Heusler Ni2ZrGa (space group Fm-3m) by LDA => volume 13.3 Å³/atom; vs measured: volume 14.21 Å³/atom (diffraction)
Zn15NbO16 (space group Cm) by r²SCAN => density 5.61 g/cm³, energy above competing phases 101 meV/atom, cohesive energy 3.91 eV/atom, states at Fermi level 0.13 per eV per atom
Ni8Rh15ZrO32 (space group P1) by r2SCAN+U => shear modulus 44 GPa, Young's modulus 122 GPa
SnTe2 (space group I4/mcm), (112) surface by r2SCAN+rVV10 => work function 4.38 eV
β-NaFeO2-type ZnGeN2, elements: metals by r2SCANh => energy of the cheapest swap of two unlike atoms 2.04 eV
CeSiO (space group R-3m) by r²SCAN (remark: the magnetic order is undecided) => largest atomic moment 0.87 μB, magnetisation 0.00 T, size of the spin polarisation at Fermi level 0.00 %, lead of parallel spins over the best other order -3 meV per magnetic atom
HgCdOSe (space group Pca21) by r2SCAN+rVV10 => density 8.06 g/cm³, energy above competing phases 142 meV/atom, cohesive energy 2.55 eV/atom, states at Fermi level 0.01 per eV per atom
ordered Ba2Sn0.875Ge0.125S4 (space group P1) by r2SCAN+rVV10 => density 4.29 g/cm³, energy above competing phases 2 meV/atom, cohesive energy 4.59 eV/atom
Zn27O26Se (space group F-43m) by HSE06 => calculated band gap with spin-orbit coupling 1.84 eV, density 5.67 g/cm³, energy above competing phases 40 meV/atom
ordered In0.125Al0.875N (space group Cm) by HSE06 => volume 10.9 Å³/atom
Sr2NiMoO6 (space group I4/m), (112) surface by r2SCAN+U => surface energy 1.19 J/m2
cubic perovskite SrTiO3, (110) surface by r2SCAN+rVV10 (remark: may be polar) => surface energy 3.93 J/m2
Rh2PtSn4 (space group C2/m), (510) surface by r²SCAN => work function 4.55 eV
Y3InSe6 (space group Cmc21) by TASK => calculated excess of the least direct gap over the band gap in TASK 0.27 eV
Sr7Cu16CoO24 (space group P1) by r2SCAN+U (remark: the magnetic order is undecided) => net moment 0.06 μB/atom
In6WO12 (space group R-3) by derived from HSE06, and from the study of doping limits (r2SCAN, against HSE06's band edges) => span between the two doping limits 1.59 eV
Y4Te2Se (space group R-3m) by r²SCAN (remark: the magnetic order is undecided) => largest atomic moment 0.26 μB, magnetisation 0.00 T, size of the spin polarisation at Fermi level 0.00 %, lead of parallel spins over the best other order -3 meV per magnetic atom
Sr3CuZn3 (space group C2/m) by r²SCAN => mean energy of a set of vacancies 0.79 eV
Ta5GaGe2 (space group I4/mcm) by r²SCAN => density 14.10 g/cm³, energy above competing phases 24 meV/atom, cohesive energy 6.69 eV/atom, states at Fermi level 0.63 per eV per atom
K2PdC2 (space group P-3m1), (10-10) surface by the study of adsorption in HSE06 (starting from r2SCAN's structures) => adsorption energy of H by HSE06 0.68 eV
Y2ZrN3 (space group P-3m1) by r²SCAN => density 6.33 g/cm³, energy above competing phases 6 meV/atom, cohesive energy 6.69 eV/atom, states at Fermi level 0.18 per eV per atom
LiTmSiO4 (space group Pnma) by HSE06 => energy of formation -3.16 eV/atom
AgZn2InTe4 (space group I-42m), (001) surface by r²SCAN => surface energy 0.35 J/m2
ordered CdSnSb1.5As0.5 (space group C2), H interstitial (H(i)) by the study of a defect in HSE06 (with r2SCAN+rVV10's lattice and size correction) => formation energy of interstitial H⁺ at the valence-band top, from H2 gas, by HSE06 1.09 eV